[PET-OMat-S+D3(BJ) (machine-learned potential)] Ga3Al3PAs5 (P3m1): cell volume per atom = 22.4 Å³ per atom
[PET-OMat-S (machine-learned potential)] ordered Sn0.5Ge0.5Se0.25Te0.75 (Cm), under uniaxial strain of +0.8% in the [001] direction: cell volume per atom = 29.8 Å³ per atom
[LDA] Cd2Hg2S3Se (P3m1), +2% biaxial strain in the (10-10) plane: cell volume per atom = 25.6 Å³ per atom
[GGA-PBEsol] In6GaSbAs6 (R3m), under 0.5 GPa: cell volume per atom = 28.0 Å³ per atom
[LDA] TaNbGe2 (R-3m): cell volume per atom = 17.3 Å³ per atom
[PBE+D3(BJ)] GaB7N6P2 (Cm), under 1.5 GPa: cell volume per atom = 10.5 Å³ per atom
[PET-MAD-S 1.6 (machine-learned potential)] zinc-blende Sn0.5Ge0.5: cell volume per atom = 29.1 Å³ per atom
[PET-OMat-S (machine-learned potential)] HfZr5N6 (P-6m2), (11-20)-plane biaxial strain: -2.4%: cell volume per atom = 11.7 Å³ per atom
[LDA] InP (indium monophosphide): cell volume per atom = 24.9 Å³ per atom; vs experiment: volume 25.41 Å³/atom (diffraction)
[PET-OMat-S (machine-learned potential)] ordered LiGa0.5Al0.5O2 (C2/m): cell volume per atom = 8.7 Å³ per atom
[GGA-PBE] K2TaVO6 (P4/mmm): cell volume per atom = 12.2 Å³ per atom
[EAM (force field)] D022 tantalum trialuminide (I4/mmm), under uniaxial strain of -1% in the [110] direction: cell volume per atom = 16.8 Å³ per atom; vs experiment: unstrained TaAl3 (I4/mmm): volume 15.75 Å³/atom (293 K, diffraction)